crystal & space group & case & functional & remark & result & expt. \\
\hline
Pb$_{2}$HfTiO$_{6}$ & P4mm & - & MACE-MPA-0 (machine-learned potential) & - & energy relative to the Amm2 structure -9.72 meV/atom & - \\
titanium disilicide & Fm-3m & - & PBE & - & volume 17.5 Å³ per atom & TiSi2 (Fddd): volume = 14.14 Å³/atom (diffraction) \\
BVO & P-1 & under an applied pressure of 5 GPa & PBEsol & - & volume 11.8 Å³ per atom & BiVO4 (Pbcn) at ambient pressure: volume = 13.44 Å³/atom (diffraction) \\
alpha-SnO & P4/nmm & -1.6% biaxial strain in the (100) plane & LDA & - & lowest optical phonon at the zone centre (negative if imaginary) 113.7 cm⁻¹ & - \\
ψ-Au$_{3}$In$_{2}$ & - & uniaxial strain ∥ [11-20]: +0.5% & PBE & - & lattice constant a 4.684 Å; lattice constant c 5.762 Å; density 12.38 g/cm³; mean distance to the nearest neighbour 2.833 Å; shortest distance from In to its first shell of neighbours 2.811 Å; longest distance from In to its first shell of neighbours 3.432 Å & unstrained Au3In2 (P-3m1): a = 4.537, c = 5.659 Å (X-ray diffraction) \\
Mg$_{4}$GeSiO$_{8}$ & F-43m & - & PET-OMat-S (machine-learned potential) & - & volume 10.0 Å³ per atom & - \\
LiPd$_{2}$Sn & Fm-3m & - & PBEsol & - & volume 15.3 Å³ per atom & volume = 15.36 Å³/atom (diffraction) \\
VWSe$_{4}$ & - & freestanding sheet, both in-plane lattice constants changed by +4% & LDA & - & net moment 0.00 μB per atom & - \\
TlAgI$_{2}$ & P4/mmm & - & MACE-MPA-0 (machine-learned potential) & - & energy of formation -0.37 eV per atom & - \\
ordered Sn$_{0.5}$Ge$_{0.5}$ & P6$_{3}$mc & - & LAK & doubtful: it includes the strain energy of another functional's geometry & energy of formation 0.08 eV per atom & - \\
ruthenium metal & Fm-3m & - & PBE & - & density of states within about 0.2 eV of the Fermi level 1.111 states/eV per atom; mean Fermi velocity 6.720 10⁵ m/s; shear modulus (Hill average) 184.4 GPa; Young's modulus (Hill average) 461.9 GPa; elastic constant C11 474.8 GPa; elastic constant C12 229.3 GPa & Ru (P63/mmc): shear modulus = 175 GPa (298 K); Ru (hcp, P63/mmc): Young's modulus = 414 GPa (293 K, static) \\
ZrSeTe & - & freestanding sheet & PET-MAD-S 1.6 (machine-learned potential) & - & energy of formation -1.16 eV per atom & - \\
Hg$_{4}$Zn$_{4}$S$_{7}$Se & P3m1 & - & PBE & - & energy of formation -0.44 eV per atom & - \\
GdCuSn & P6$_{3}$mc & +2% strain along the [1-100] axis, no transverse cell relaxation & PBE & - & mean distance to the nearest neighbour 2.817 Å; shortest distance from Cu to its first shell of neighbours 2.733 Å; longest distance from Cu to its first shell of neighbours 3.058 Å & - \\
hexagonal InGaO3 & P63/mmc & +2% biaxial strain in the (0001) plane, other dimensions held & rev-vdW-DF2 & - & hole mass (harmonic mean over directions) 1.565 m_e & - \\
PdNi3Ge2Si2 & Pm & - & PBEsol & - & shortest distance from Pd to its first shell of neighbours 2.432 Å; longest distance from Pd to its first shell of neighbours 2.901 Å & - \\
Ta$_{2}$SbAsS$_{10}$ & Pm & under an applied pressure of 10 GPa & PBE & - & calculated band gap 0.00 eV & - \\
ordered Ta$_{0.5}$Nb$_{0.5}$N & P-6m2 & - & r2SCAN & doubtful: it includes the strain energy of another functional's geometry & energy of formation -1.36 eV per atom & - \\
KNbSe$_{3}$ & R3m & - & PBEsol & doubtful: the cell is unstable against strain in DFT & elastic constant C11 65.69 GPa; elastic constant C12 41.47 GPa; elastic constant C13 28.17 GPa; elastic constant C33 58.28 GPa; elastic constant C44 -14.04 GPa & - \\
B20 manganese monosilicide & - & -0.5% equibiaxial strain in (001) & MACE-MPA-0 (machine-learned potential) & - & energy relative to the unstrained cell 0.695 meV/atom; mean in-plane stress, positive in tension -1.922 GPa & - \\
bismuth(III) selenide & - & freestanding sheet & PBE & - & ionization potential 6.00 eV & - \\
BaPbHf2O6 & Pmm2 & - & PBEsol & - & lattice constant a 4.134 Å; lattice constant b 8.258 Å; lattice constant c 4.148 Å; density 9.354 g/cm³; mean distance to the nearest neighbour 2.177 Å; shortest distance from Ba to its first shell of neighbours 2.857 Å & - \\
Ta$_{4}$NiAl$_{11}$ & C222 & -2% equibiaxial strain in (001) & LDA & - & lattice constant a 5.215 Å; lattice constant b 8.314 Å; lattice constant c 10.73 Å; density 7.702 g/cm³; mean distance to the nearest neighbour 2.604 Å; shortest distance from Al to its first shell of neighbours 2.585 Å & - \\
Ru$_{4}$IrNi$_{3}$ & Fmm2 & -3% biaxial (010) strain at constant perpendicular cell length & PBE & - & density of states within about 0.2 eV of the Fermi level 1.244 states/eV per atom & - \\